Y₃Co₂Pb₃ in C2/m, no. 12 was studied in DFT (r2SCAN), where its theoretical density equals 8.915 g/cm³, its mean nearest-neighbour distance equals 2.785 Å, its length of lattice vector a equals 17.21 Å, its lattice constant b equals 4.330 Å, its lattice parameter c equals 5.112 Å and its lattice angle β of the conventional cell equals 100.2 deg.
B₂AsSb in R3m, no. 160 was studied in hybrid DFT (HSE06), where its calculated E_g^dir equals 1.893 eV.
RuCu₃Ga₅ in I4̄m2, no. 119 was studied in WC, where its calculated energy gap equals 0.00 eV.
Within WC, Co₂CuAl₄ in R3̄m, no. 166 is found to have a density of states N(E) averaged over approximately E_F ± 0.2 eV of 0.343 states/eV per atom.
NaGaCr2O8 in C2/m was studied in PET-MAD-S 1.6+D3(BJ) (machine-learned potential), where its lowest ω_opt(Γ) (< 0 if imaginary) equals 107.5 cm-1.
Within DFT (r2SCAN), AuVS₂ in R3̄m, no. 166 (pressure: 10 GPa) is found to have a density of states N(E) averaged over approximately E_F ± 0.2 eV of 0.415 states/eV per atom and an average electron speed at the Fermi level of 3.951 10⁵ m/s.
C12H16NiO2S8 in P-1 (at 4 GPa) was studied in DFT (r2SCAN), where its directional harmonic mean hole mass ⟨1/m_h*⟩⁻¹ equals 1.193 m₀.
Within hybrid DFT (HSE06), CoPtPdCu in F-43m is found to have a density of states N(E) averaged over approximately E_F ± 0.2 eV of 0.469 states/eV per atom, a spin polarization near E_F of -63.21 % and a largest atomic spin magnetic moment of 2.358 Bohr magnetons.
Hf₃Zr₃PdSb₂ in P6̄2m, no. 189 was studied in PET-OMat-S (machine-learned potential), where its lowest ω_opt(Γ) (< 0 if imaginary) equals 83.59 cm-1.
Ag₂GeS₃ in Cc, no. 9 (-1.5% equibiaxial strain in (001)) was studied in hybrid DFT (HSE06), where its calculated E_g^dir equals 1.329 eV. Experiment gives unstrained Ag2GeS3 (Cmc21) a smallest direct gap of 2.13 eV (powder, UV-vis diffuse reflectance).
Pb₃Hg₂Sn₃S₈ in Cm, no. 8 was studied in PET-OMAD-S (machine-learned potential), where its formation energy per atom equals -0.40 eV per atom.
CrCo₂Ge Heusler alloy was studied in MVS, where its density of states N(E) averaged over approximately E_F ± 0.2 eV equals 0.677 states/eV per atom, its average electron speed at the Fermi level equals 1.813 10⁵ m/s, its spin polarization near E_F equals 67.89 % and its largest atomic spin magnetic moment equals 2.371 Bohr magnetons.
Y₄Ag₃Cd in P4/mmm, no. 123 was studied in mTASK, where its density of states N(E) averaged over approximately E_F ± 0.2 eV equals 0.510 states/eV per atom.
C₁₀H₂₄Cu₂N₄O₈ in P1̄, no. 2 was studied in r²SCAN+D4 (remark: not the ground state), where its largest atomic spin magnetic moment equals 0.639 Bohr magnetons.
Within hybrid DFT (HSE06), Sr₃C in Cmme, no. 67 (pressure: 1.5 GPa) is found to have a volume of 34.1 A^3/atom.
Mg2SeS in P-4m2 (-1% uniaxial strain along [100]) was studied in PBEsol+D3(BJ), where its energy difference ΔE with respect to the unstrained lattice equals 0.372 meV atom⁻¹ and its axial stress under uniaxial loading (tensile positive) equals -0.454 GPa.
orthorhombic AgCNS (uniaxial strain ∥ [001]: +2%, transverse dimensions constant) was studied in GW (G0W0@r²SCAN), where its calculated E_g^dir equals 3.892 eV.
BaCu₄Se₃ in Cmcm, no. 63 (-1.5% equibiaxial strain in (100)) was studied in SevenNet-0 (machine-learned potential), where its volume equals 20.1 A^3/atom.
BaSb₃ in P2₁/c, no. 14 was studied in evGW@r²SCAN, where its calculated energy gap equals 1.00 eV.
H₆FeO₃F₃ in R3m, no. 160 was studied in LDA+U (remark: not the ground state), where its largest atomic spin magnetic moment equals 4.226 Bohr magnetons.
Ta2W3TiC6 in P4mm was studied in SG4, where its density of states N(E) averaged over approximately E_F ± 0.4 eV equals 0.385 states/eV per atom.
BaCr₂O₅ in Pmmn, no. 59 (uniaxial strain ∥ [001]: +4.5%, transverse dimensions constant) was studied in hybrid DFT (HSE06), where its calculated energy gap equals 2.83 eV.
Within DFT-PBEsol, V₃MnGa₂C₂ in P3̄m1, no. 164 (P3̄m1 atomic arrangement with 0% mixed pairs) is found to have a net magnetization of 0.27 Bohr magnetons per atom.
Within hybrid DFT (HSE06), SrSbO3 in C2/m (remark: doubtful: two programs disagree under PBEsol) is found to have a G_Hill of 53.32 GPa, an isotropic Young's modulus in the Voigt–Reuss–Hill (VRH) scheme of 142.3 GPa, a ν_VRH of 0.335, a polycrystalline longitudinal elastic wave velocity v_l of 5.986 km s⁻¹, a shear sound speed (polycrystalline) of 2.985 km s⁻¹ and a Debye characteristic temperature from elastic data of 411.0 K.